| crystal | symmetry | system | experiment | functional | remark | result |
|---|---|---|---|---|---|---|
| MgCd4Se5 | I-4 | - | - | r2SCAN+rVV10 | - | r2SCAN-BTE κl ∥ a at 300 K 4.50 W m⁻¹ K⁻¹; κph(300 K) parallel to b from the Peierls–Boltzmann equation at the r²SCAN level 4.50 W m⁻¹ K⁻¹; phonon thermal conductivity along the c axis at 300 K from r2SCAN Boltzmann transport calculations 3.78 W m⁻¹ K⁻¹; r2SCAN BTE mean free path Λ50 at 50% thermal conductivity accumulation at 300 K 173.2 nm; direction-averaged phonon thermal conductivity of the isotopically pure crystal at 300 K from the Boltzmann transport equation with r2SCAN 4.31 W m⁻¹ K⁻¹; 4-phonon to total scattering rate ratio for heat-carrying modes (phonon BTE, r2SCAN, 300 K) 22.4 % |
| BaAg2GeS4 | I222 | - | - | r2SCAN, averaged at 300 K, over all directions | - | ⟨mh*⟩ 0.49 m0 |
| MoTcSi | Pnma | - | - | DFT (r2SCAN) | - | ρ 8.60 g/cc; energy above the convex hull of competing phases 160 meV per atom; cohesive energy of the solid 5.76 eV atom⁻¹; D(EF) 0.73 per eV per atom |
| Cs2SnSb2 | Ibam | - | - | hybrid DFT (HSE06) | - | computed band-gap energy 1.23 eV |
| TlSbO2 | Pbcm | gap: G0W0, wavelength: 248, period: 100, width: 30, height: 150 | - | Meep, on r2SCAN with the gap of G0W0@r2SCAN | - | extinction ratio of the wire grid at 248 nm 24.6 dB; transmission of the wire grid at 248 nm 40 % |
| Ca6La6ScAl12Hf6SbO48 | R-3 | (10-11) facet | - | DFT (r2SCAN) | perhaps lowered by a distortion | γ_surf 1.54 J/m^2 |
| GaGeSe | R-3m | - | - | r2SCAN+D4 | - | computed Kane energy EP of the lowest direct interband transition 0.52 eV |
| Ni12B3P | Pm | (11-1) facet, spin polarisation off | - | DFT-PBEsol | - | γ_surf 2.52 J/m^2 |
| Cu2CdSiSeS3 | Cm | - | - | r2SCAN with independent particles and HSE06's gap, where absorption reaches 1 per μm | - | E(α = 1 μm⁻¹) 2.22 eV |
| MnAl3N4 | P-43m | - | - | DFT (r2SCAN) | - | reflectance difference between polarizations at 555 nm 0 points |
| ScCo4Cd | F-43m | double counting: fixed, bands: r2scan, kelvin: 600 | - | r2SCAN+DMFT at 600 K with a fixed double counting, paramagnetic, with an assumed rate for phonons | with mostly assumed scattering | DMFT resistivity at 600 K 81 μΩ·cm |
| Ni4Be3Si2 | R-3m | - | - | DFT-PBEsol | - | bulk modulus B 184 GPa |
| Pd3PtAl4 | I4/mmm | - | - | DFT (r2SCAN) | - | computed band-gap energy 0.00 eV |
| Sn5S6 | C2/m | - | - | r2SCAN+rVV10 | - | formation energy from the elements -0.43 eV atom⁻¹ |
| Li5Ir4F | P6_3/mmc | - | - | r2SCAN+rVV10 | - | net transport spin polarization along the majority-spin direction 0.00 %; root-mean-square band velocity at EF 6.66 10⁵ m/s; lowest Drude plasma frequency in any crystal direction 0.10 eV; resistivity scaling figure of merit ρ0 × λ 9.1 10⁻¹⁶ Ω m²; ρ × λ (best axis) 6.1 10⁻¹⁶ Ω m²; maximum directional plasma frequency ωp,max 8.19 eV |
| Zn(OH)2·H2O | R3 | - | - | DFT (r2SCAN) | - | ρ 2.45 g/cc; energy above the convex hull of competing phases 47 meV per atom; cohesive energy of the solid 3.56 eV atom⁻¹ |
| AgCu2Sc3Se6 | P31m | temperature: 900, bands: hse06, carriers: holes, doping: 19 | - | r2SCAN's bands fitted to HSE06's (with spin-orbit coupling) | - | bandgap of the input band structure (HSE06 with SOC) 1.64 eV |
| LaHS | P-6m2 | - | - | DFT (r2SCAN) | - | modulus of rigidity 53 GPa; elastic modulus 131 GPa |
| Ag2CdGeTe2Se2 | C2 | - | - | hybrid DFT (HSE06) | - | computed Eg^dir 0.79 eV; computed Eg (with SOC) 0.63 eV |
| La5Bi2O6 | I4/mmm | - | - | DFT (r2SCAN) | - | reflectance difference between polarizations at 633 nm 24 points; imaginary part of the interband dielectric function averaged over 800–2500 nm 1.1; average C_abs/V of a small sphere in water (λ = 700–1350 nm) 29.9 μm² per μm³; average C_abs/V of a small sphere in water (λ = 400–700 nm) 6.0 μm² per μm³ |
| Li2WO4 | C2/m | - | Li2WO4 (R-3): formation enthalpy -1603 kJ/mol | r2SCANh | - | formation energy from the elements -2.34 eV atom⁻¹ |
| As2S3 | C2 | - | - | DD-r2SCANH with spin-orbit coupling | - | lowest direct band-to-band transition energy minus band gap in DD-r2SCANH 0.25 eV |
| Fe11Co12B6 | Fm-3m | - | - | DFT (r2SCAN) | - | ρ 7.94 g/cc; energy above the convex hull of competing phases 151 meV per atom; cohesive energy of the solid 5.08 eV atom⁻¹; D(EF) 0.90 per eV per atom |
| B4CN2 | Imma | - | - | a learned potential, harmonic, on a structure that the potential relaxed and DFT didn't | - | frequency of the softest zone-centre optic mode with a machine-learning interatomic potential (negative when imaginary) 216 cm⁻¹; highest zone-centre mode wavenumber from an ML force field neglecting LO/TO splitting 1279 cm⁻¹; lowest phonon frequency at cell-doubling wavevectors from a machine-learning potential (negative if imaginary) 119 cm⁻¹; wavenumber of the largest imaginary mode from a machine-learned force field (written as negative, 0 if absent) 0 cm⁻¹; MLIP maximum phonon frequency 1279 cm⁻¹; average vibrational frequency calculated with a machine-learned force field 783 cm⁻¹ |
| B20 RhGe | P2_13 | - | RhGe (Pnma): volume 15.01 Å³/atom (diffraction) | DFT (r2SCAN) | - | average volume per atom 14.8 Å^3/atom |
| ScMo2B4P | P-6m2 | spin-orbit: if heavy | - | DFT (r2SCAN) | - | ω_log (r2SCAN, with any SOC correction) 29.0 meV; r2SCAN London penetration depth λL in the clean limit, including any SOC correction 51 nm; intrinsic coherence length ξ0 (r²SCAN, SOC-corrected where applicable) 56 nm; spread of the SC gap Δ(k) over the FS (r2SCAN, incl. any SOC correction) 53 %; λ⟨ω²⟩ (r2SCAN, with any SOC correction) 1165 meV² |
| Ni2O3 | R-3 | double counting: following, bands: r2scan, kelvin: 600, wavelength: 633 | - | r2SCAN+DMFT at 600 K with no U on the anions | - | reflectivity at 633 nm (DMFT) 38 %; optical absorption coefficient α at λ = 633 nm (DMFT) 36.7 per μm; DMFT absorption onset (α = 5 μm⁻¹) in the insulating state 0.6 eV; DMFT solar absorptance of a 200 nm film 97 % |
| Cd2AuGaTe4 | I-42m | temperature: 300 | - | Boltzmann equation in r2SCAN+rVV10 | - | direction-averaged lattice thermal conductivity κL at 300 K from dispersion-corrected r2SCAN 0.59 W m⁻¹ K⁻¹; κ_lat along the lowest-conductivity axis (T = 300 K, BTE, r²SCAN) 0.56 W m⁻¹ K⁻¹; lattice thermal conductivity anisotropy ratio κ_max/κ_min at 300 K (BTE, r2SCAN) 1.10; average frequency-normalised phonon linewidth at 300 K (Boltzmann transport, r2SCAN) 6.94 %; ratio of coherence conductivity κc to total lattice thermal conductivity κL at 300 K (BTE with the r2SCAN functional) 19.20 % |
| BeZn2SnP2Te2 | P-4m2 | - | - | r2SCAN+rVV10 | - | ρ 5.05 g/cc; energy above the convex hull of competing phases 48 meV per atom; cohesive energy of the solid 3.22 eV atom⁻¹ |
| BaTiO(BO3)F | P1 | - | - | DFT (r2SCAN) | - | net spin moment 0.00 μ_B/atom |
| BiCl3 | R-3c | - | BiCl3 (Pna21): cohesive energy 951.2 kJ/mol, or 2.465 eV per atom (298 K, standard enthalpy of atomisation); BiCl3 (phase not stated): density 4.76 g/cm³ | DFT (r2SCAN) | - | ρ 4.41 g/cc; energy above the convex hull of competing phases 10 meV per atom; cohesive energy of the solid 2.68 eV atom⁻¹ |
| Sn7Sb2Te2 | R-3m | (10-11) surface | - | DFT-PBEsol | perhaps lowered by a distortion | γ_surf 0.41 J/m^2 |